WTiSe$_4$ (P$\bar{6}$m2, hexagonal) | rev-vdW-DF2 | theoretical density 7.144 g/cm3 | avg. NN distance r$_{NN}$ 2.555 angstrom | cell parameter a 3.380 angstrom | c-axis lattice parameter 12.86 angstrom | average distance from the Ti site to its 6 nearest neighbors 2.550 angstrom
chromium dioxide (P4$_2$nm, tetragonal) | DFT (PBE) (remark: not the ground state) | theoretical density 4.857 g/cm3 | avg. NN distance r$_{NN}$ 1.885 angstrom | cell parameter a 4.467 angstrom | c-axis lattice parameter 2.878 angstrom | average distance from the Cr site to its 6 nearest neighbors 1.910 angstrom [observed: CrO2 (rutile, P42/mnm): density = 4.89 g/cm³ (X-ray density)]
TiCo$_2$Bi (Fm$\bar{3}$m, cubic) | DFT-LDA | theoretical density 11.22 g/cm3 | avg. NN distance r$_{NN}$ 2.621 angstrom | cell parameter a 6.053 angstrom | average distance from the Bi site to its 8 nearest neighbors 2.621 angstrom
niobium indium carbide MAX phase | DFT (PBEsol) | theoretical density 8.422 g/cm3 | avg. NN distance r$_{NN}$ 2.380 angstrom | cell parameter a 3.154 angstrom | c-axis lattice parameter 14.31 angstrom | average distance from the Nb site to its 3 nearest neighbors 2.171 angstrom [observed: density = 8.29 g/cm³ (X-ray diffraction), a = 3.169, c = 14.352 Å (293 K, powder XRD)]
Y$_3$GaN$_4$ (R$\bar{3}$m, rhombohedral) | DFT-LDA | theoretical density 6.383 g/cm3 | avg. NN distance r$_{NN}$ 2.319 angstrom | cell parameter a 3.339 angstrom | c-axis lattice parameter 31.72 angstrom | average distance from the Ga site to its 6 nearest neighbors 2.235 angstrom
MoTiN (Pmn2$_1$, orthorhombic) | DFT (PBE) | theoretical density 7.193 g/cm3 | avg. NN distance r$_{NN}$ 2.072 angstrom | cell parameter a 2.966 angstrom | lattice parameter b 5.206 angstrom | c-axis lattice parameter 4.719 angstrom | average distance from the Mo site to its 3 nearest neighbors 2.117 angstrom
TiHf (P4/mmm) | DFT (PBEsol) | theoretical density 9.812 g/cm3 | avg. NN distance r$_{NN}$ 2.984 angstrom | cell parameter a 3.045 angstrom | c-axis lattice parameter 4.131 angstrom | minimum pair distance r$_{min}$ around Ti sites 2.984 angstrom
SrAl$_2$ZrO$_6$ (R32, rhombohedral) | DFT (PBEsol) | theoretical density 5.359 g/cm3 | avg. NN distance r$_{NN}$ 1.956 angstrom | cell parameter a 5.261 angstrom | c-axis lattice parameter 12.75 angstrom | average distance from the Zr site to its 3 nearest neighbors 2.066 angstrom